Simulation summary

crystal & space group & system & functional & remark & result & observed \\
\hline
CuNiSb$_2$ & P$\bar{3}$m1 & - & DFT-r2SCAN & - & lattice parameter a 4.063 Å; c 5.110 Å & a = 4.057, c = 5.134 Å (300 K, synchrotron powder XRD) \\
wurtzite-structure GaN with 8.33% of its cation sites occupied by La & - & unstressed, disorder represented by a single Ga$_{44}$La$_4$N$_{48}$ quasirandom cell & DFT-PBEsol & not checked against measurements & lattice parameter a 3.253 Å; lattice parameter c 5.254 Å & - \\
wurtzite-structure GaN with 33.3% of its cation sites occupied by In & - & (0001)-oriented film at +1% biaxial strain, single Ga$_{32}$In$_{16}$N$_{48}$ special quasirandom structure & r2SCAN+rVV10 & not checked against measurements & lattice parameter a 3.328 Å; lattice parameter c 5.316 Å & - \\
wurtzite-structure BeO with 50% of its cation sites occupied by Mg & - & unstressed, disorder represented by a single Be$_{24}$Mg$_{24}$O$_{48}$ quasirandom cell & DFT (LDA) & not checked against measurements & lattice parameter a 3.017 Å; lattice parameter c 4.493 Å & - \\
Pca2₁ Hf$_{0.5}$Zr$_{0.5}$O$_2$ with 12.5% Ga on cation sites, compensated by vacancies on 3.12% of O sites & - & unstressed, disorder represented by a single Hf$_{14}$Zr$_{14}$Ga$_4$O$_{62}$ quasirandom cell & DFT (LDA) & not checked against measurements & lattice parameter a 5.192 Å; b-axis lattice constant 4.975 Å; lattice parameter c 5.014 Å & - \\
Sn-doped wurtzite Zn$_{0.67}$Mg$_{0.33}$O with Sn on 2.08% of cation sites and charge-compensating vacancies on 2.08% of cation sites & - & unstressed, disorder represented by a single Zn$_{30}$Mg$_{16}$SnO$_{48}$ quasirandom cell & r2SCAN+rVV10 & not checked against measurements & lattice parameter a 3.265 Å; lattice parameter c 5.086 Å & - \\
wurtzite-structure AlN with 50% of its cation sites occupied by Lu & - & unstressed, disorder represented by a single Al$_{24}$Lu$_{24}$N$_{48}$ quasirandom cell & DFT (LDA) & not checked against measurements & lattice parameter a 3.420 Å; lattice parameter c 4.998 Å & - \\
wurtzite AlN with Mg on 12.5% of the cation sites and compensating vacancies on 4.17% of the N sites & - & stress-free, one quasi-random Al42Mg6N46 cell & DFT-PBEsol & not checked against measurements & lattice parameter a 3.156 Å; lattice parameter c 5.012 Å & - \\
half-Heusler BiMgNi & - & - & RPBE & - & lattice parameter a 6.345 Å & a = 6.162 Å (MgAgAs type) \\
Al/V co-substituted Pca2₁ HfO$_2$ (Al on 6.25% of cation sites, V on 6.25% of cation sites) & - & unstressed, disorder represented by a single Hf$_{28}$Al$_2$V$_2$O$_{64}$ quasirandom cell & r2SCAN+rVV10 & not checked against measurements & lattice parameter a 5.290 Å; b-axis lattice constant 4.962 Å; lattice parameter c 5.027 Å & - \\
wurtzite-structure GaN containing 25 at.% magnesium and 25 at.% titanium relative to total cations & - & unstressed, disorder represented by a single Ga$_{24}$Mg$_{12}$Ti$_{12}$N$_{48}$ quasirandom cell & DFT-PBEsol & not checked against measurements & lattice parameter a 3.261 Å; lattice parameter c 5.168 Å & - \\
polar orthorhombic (Pca21) HfO2 & - & (101) film at +1% biaxial strain & DFT-PBEsol & not checked against measurements & lattice parameter a 5.232 Å; b-axis lattice constant 5.068 Å; lattice parameter c 5.046 Å & - \\
Pca2₁ Hf$_{0.5}$Zr$_{0.5}$O$_2$ with 12.5% Sc on cation sites, compensated by vacancies on 3.12% of O sites & - & (001)-oriented film at -2% biaxial strain, single Hf$_{14}$Zr$_{14}$Sc$_4$O$_{62}$ special quasirandom structure & r2SCAN+rVV10 & not checked against measurements; the polar phase is strongly distorted & lattice parameter a 5.111 Å; b-axis lattice constant 4.943 Å; lattice parameter c 5.143 Å & - \\
wurtzite GaN with Sc on 41.7% of the cation sites, with the dopants confined to every second basal plane & - & stress-free, Ga28Sc20N48 cell & r2SCAN+rVV10 & - & lattice parameter a 3.326 Å; lattice parameter c 5.235 Å & - \\
sphalerite-structure Al$_{0.75}$Sc$_{0.25}$N:Ga (25 at.% of cations) & - & unstressed, disorder represented by a single Al$_{24}$Sc$_{12}$Ga$_{12}$N$_{48}$ quasirandom cell & r2SCAN+rVV10 & - & lattice parameter a 4.521 Å & - \\
(La, Al) co-substituted perovskite SrTiO$_3$ (1 La on Sr sites and 1 Al on Ti sites per 4 formula units) & - & most stable configuration found, (001)-oriented film, +3% epitaxial strain, P1 symmetry, pseudocubic a ≤ b & DFT (LDA) & not checked against measurements; for one orientation of the dopants & lattice parameter a 3.940 Å; b-axis length 3.940 Å; c 3.751 Å; cell volume divided by the number of formula units 58.24 Å³; mean bridging-anion bond angle between neighbouring octahedra 167.4 deg & - \\
rock-salt AlN with 12.5% Hf substitution and 4.17% compensating cation vacancies (both per cation site) & - & unstressed, disorder represented by a single Al$_{40}$Hf$_6$N$_{48}$ quasirandom cell & DFT (LDA) & not checked against measurements & lattice parameter a 4.100 Å & - \\
layered hexagonal (held flat) Ga0.75Sc0.25N with Gd on 16.7% of the cation sites & - & stress-free, one quasi-random Ga28Sc12Gd8N48 cell & DFT-PBEsol & not checked against measurements & lattice parameter a 3.538 Å; lattice parameter c 4.659 Å & - \\
perovskite-type SrTiO$_3$/SrSnO$_3$ superlattice with (111) interfaces & - & alternating 3 and 1 cation layers, zero stress, space group C2/m, pseudocubic axes with a ≤ b ≤ c & DFT-PBEsol & not checked against measurements; its symmetry isn't settled & lattice parameter a 3.915 Å; b-axis length 3.935 Å; c 3.935 Å; cell volume divided by the number of formula units 60.61 Å³; mean bridging-anion bond angle between neighbouring octahedra 166.8 deg; max. cell-angle deviation from 90° 0.3 deg & - \\
layered hexagonal Al$_{0.75}$Sc$_{0.25}$N with Hf donors on 18.8% of the cation sublattice and compensating metal-site vacancies on 6.25% of it, flat layers imposed & - & unstressed, disorder represented by a single Al$_{24}$Sc$_{12}$Hf$_9$N$_{48}$ quasirandom cell & DFT (LDA) & not checked against measurements & lattice parameter a 3.464 Å; lattice parameter c 4.325 Å & - \\
wurtzite-structure AlN containing 16.7 at.% magnesium and 16.7 at.% germanium relative to total cations & - & unstressed, disorder represented by a single Al$_{32}$Mg$_8$Ge$_8$N$_{48}$ quasirandom cell & DFT-HSE06 & not checked against measurements & lattice parameter a 3.148 Å; lattice parameter c 5.043 Å & - \\
ZrOs2 & P63/mmc & - & DFT-r2SCAN & - & lattice parameter a 5.199 Å; c 8.580 Å & a = 5.207, c = 8.526 Å (polycrystal, powder X-ray diffraction) \\
Pca2₁ HfO$_2$ with 3.12% Be on cation sites, compensated by vacancies on 1.56% of O sites & - & unstressed, disorder represented by a single Hf$_{31}$BeO$_{63}$ quasirandom cell & r2SCAN+rVV10 & not checked against measurements & lattice parameter a 5.232 Å; b-axis lattice constant 5.032 Å; lattice parameter c 5.033 Å & - \\
planar-constrained layered hexagonal phase of GaN with scandium occupying entire c-axis columns at a cation fraction of 25% & - & Ga$_{36}$Sc$_{12}$N$_{48}$ cell at its equilibrium lattice parameters & DFT-PBEsol & - & lattice parameter a 3.419 Å; lattice parameter c 4.561 Å & - \\